First-principles data

Task: estimate the DFT (PBEsol) result for substitutional I on the S site (site 2 of 2) in Mn<sub>2</sub>LaBaS<sub>5</sub> (P4/mmm, No. 123) (1 of 20 replaced) (remark: not the ground state; doubtful).
Answer: D(E) averaged from about 0.4 eV below to about 0.4 eV above E<sub>F</sub> 0.338 states/eV per atom

Q: What does r2SCAN meta-GGA give for the (100) facet of dicalcium plumbide (Ca<sub>2</sub>Pb) (Pnma, No. 62) (18.4 Å thick layer)?
A: The ionization potential is 2.62 eV.

Q: What does vdW-DF-cx give for MgPd14Sb (P4/mmm)?
A: The D(E) averaged from about 0.4 eV below to about 0.4 eV above E<sub>F</sub> is 1.172 states/eV per atom.

Task: estimate the r2SCAN meta-GGA result for the (11-20) facet of Ge<sub>2</sub>Si<sub>7</sub>C (R3m, No. 160) (5.6 Å thick layer).
Answer: D(E) averaged from about 0.2 eV below to about 0.2 eV above E<sub>F</sub> 0.311 states/eV per atom

Q: What does DFT-LDA give for the (110) facet of FeSc<sub>2</sub>Mg (P4/mmm, No. 123) (6.6 Å thick layer) (remark: doubtful: it includes the strain energy of another functional's geometry)?
A: The surface energy per unit area is 1.55 J/m².

Task: estimate the DFT-LDA result for substitutional Sb on the Se site (next to 2 Ba, 1 Ca and 3 Sr) in CaSr<sub>2</sub>BaSe<sub>4</sub> (P2/m, No. 10) (1 of 16 replaced) (remark: doubtful: it includes the strain energy of another functional's geometry).
Answer: substitutional energy 3.57 eV

Q: What does rSCAN give for the (110) facet of Mg<sub>2</sub>Si<sub>3</sub>O<sub>8</sub> (C2/m, No. 12) (14.2 Å thick layer)?
A: The calculated E<sub>gap</sub> is 5.07 eV.

Q: What does SevenNet-l3i5 (machine-learned potential) give for neutral Cu at an interstitial site in PtRuBaO<sub>6</sub> (P312, No. 149) (27-atom cell, μ<sub>i</sub> = μ<sub>i</sub>(pure element)) (remark: doubtful)?
A: The formation enthalpy is 0.02 eV.

Task: estimate the MACE-MPA-0 (machine-learned potential) result for substitutional Si on the N site (site 2 of 2) in orthorhombic magnesium germanium nitride (Pna2<sub>1</sub>, No. 33) (1 of 16 replaced).
Answer: substitutional energy 3.93 eV

Task: estimate the BLYP result for Rh<sub>4</sub>WMo (P-1, No. 2).
Answer: D(E) averaged from about 0.4 eV below to about 0.4 eV above E<sub>F</sub> 0.773 states/eV per atom

Task: estimate the vdW-DF-C09 result for neutral Cu at an interstitial site in Al<sub>4</sub>Ga<sub>3</sub>P<sub>6</sub>As (R3m, No. 160) (56-atom cell, μ<sub>i</sub> = μ<sub>i</sub>(pure element)) (remark: doubtful: it includes the strain energy of another functional's geometry).
Answer: formation enthalpy 1.99 eV

Task: estimate the DFT (PBEsol) result for the (100) surface of LiAuS2 (C2/m) (10.1 Å film).
Answer: surface energy per unit area 0.24 J/m²

Q: What does TM give for HgNa<sub>2</sub>K<sub>2</sub>As<sub>2</sub> (R-3m, No. 166) (remark: doubtful: it includes the strain energy of another functional's geometry)?
A: The heat of formation is -0.36 eV atom⁻¹.

Q: What does HSEsol give for the (001) facet of La<sub>3</sub>PAs<sub>2</sub> (Immm, No. 71) (12.9 Å thick layer) (remark: doubtful: this k-mesh is coarse for a metal)?
A: The conduction band minimum below the vacuum level is 3.58 eV.

Q: What does PBEsol+D3 give for a neutral Mg-on-Zn antisite (site 1 of 3) in Zn<sub>7</sub>MgS<sub>8</sub> (P3m1, No. 156) (32-atom cell, μ<sub>i</sub> = μ<sub>i</sub>(pure element))?
A: The formation enthalpy is -1.06 eV.

Q: What does HSE06 hybrid DFT give for the (10-10) surface of Nb2Co3Al (P63/mmc) (8.4 Å film) (remark: doubtful: it includes the strain energy of another functional's geometry)?
A: The surface energy per unit area is 2.77 J/m².

Task: estimate the HSE06 hybrid DFT result for Si<sub>6</sub>C (R3m, No. 160).
Answer: D(E) averaged from about 0.4 eV below to about 0.4 eV above E<sub>F</sub> 0.028 states/eV per atom

Q: What does PET-OMAD-S (machine-learned potential) give for a neutral Zr-on-Sb antisite (5-fold site) in PdZr<sub>2</sub>Sb<sub>3</sub> (P-4m2, No. 115) (24-atom cell, μ<sub>i</sub> = μ<sub>i</sub>(pure element))?
A: The formation enthalpy is 2.03 eV.

Q: What does r²SCAN+D3(BJ) give for substitutional Rh on the Pt site in PtBr<sub>2</sub>I<sub>2</sub> (P-1, No. 2) (1 of 6 replaced)?
A: The calculated maximum bandgap in the neighbourhood of the Fermi energy is 1.040 eV and the calculated energy gap between occupied and unoccupied states is 0.000 eV.

Task: estimate the r2SCAN meta-GGA result for a neutral Sc-on-Au antisite in Sc5Pd2Au (I4/mcm) (32-atom cell, from the pure elements).
Answer: formation enthalpy 2.42 eV

Q: What does optPBE-vdW give for substitutional Ti on the Ta site (next to 8 Mo and 6 Ta) in Mo<sub>5</sub>Ta<sub>3</sub> (I4mm, No. 107) (1 of 12 replaced) (remark: doubtful: it includes the strain energy of another functional's geometry)?
A: The substitutional energy is 0.06 eV.

Task: estimate the PET-OMat-S+D3(BJ) (machine-learned potential) result for PrBa<sub>2</sub>SbO<sub>6</sub> (R-3, No. 148).
Answer: mean atomic volume 16.1 Å3/atom

Task: estimate the DFT (PBEsol) result for substitutional Fe on the Cr site in PtCr<sub>4</sub>Mo (F-43m, No. 216) (1 of 16 replaced) (remark: doubtful).
Answer: substitutional energy -0.21 eV

Q: What does HISS give for NiCoTiZrGe<sub>2</sub> (Pm, No. 6)?
A: The D(E) averaged from about 0.4 eV below to about 0.4 eV above E<sub>F</sub> is 0.377 states/eV per atom and the ΔE<sub>mix</sub> vs. Pmc21 Zr<sub>2</sub>CoNiGe<sub>2</sub> and Pmc21 Ti<sub>2</sub>CoNiGe<sub>2</sub> is 19.54 meV per atom.

Q: What does DFT (PBEsol) give for SrAu2Ge2 (Fmmm)?
A: The D(E) averaged from about 0.4 eV below to about 0.4 eV above E<sub>F</sub> is 0.327 states/eV per atom.

Q: What does HSE06 hybrid DFT give for the (010) facet of MnP-type vanadium monosulfide (4.7 Å thick layer) (remark: doubtful)?
A: The net spin moment is 0.17 μ_B/atom.

Experimentally, RuP4 (P-1) has a volume of 15.44 Å³/atom (diffraction).
Q: What does r2SCAN meta-GGA give for monoclinic ruthenium tetraphosphide?
A: The mean atomic volume is 15.5 Å3/atom.

Task: estimate the DFT (PBEsol) result for the (100) facet of Ca<sub>4</sub>GeS<sub>5</sub> (I4, No. 79) (4.4 Å thick layer).
Answer: ionization potential 4.27 eV

Task: estimate the r2SCAN meta-GGA result for SnPtMg<sub>2</sub> (P6<sub>3</sub>/mmc, No. 194).
Answer: heat of formation -0.60 eV atom⁻¹

Q: What does DFT (PBEsol) give for substitutional Sn on the Pd site in GaCuPdO<sub>4</sub> (Imma, No. 74) (1 of 4 replaced)?
A: The substitutional energy is -2.86 eV.

Task: estimate the r2SCAN meta-GGA result for a neutral Hf-on-Ti antisite in HfTiNi4 (F-43m) (24-atom cell).
Answer: D(E) averaged from about 0.4 eV below to about 0.4 eV above E<sub>F</sub> 0.918 states/eV per atom

Task: estimate the rMS-RPBEl result for the (10-10) facet of Ir<sub>3</sub>HfCa<sub>2</sub> (P6<sub>3</sub>/mmc, No. 194) (14.7 Å thick layer) (remark: doubtful: it includes the strain energy of another functional's geometry).
Answer: surface energy per unit area 1.33 J/m²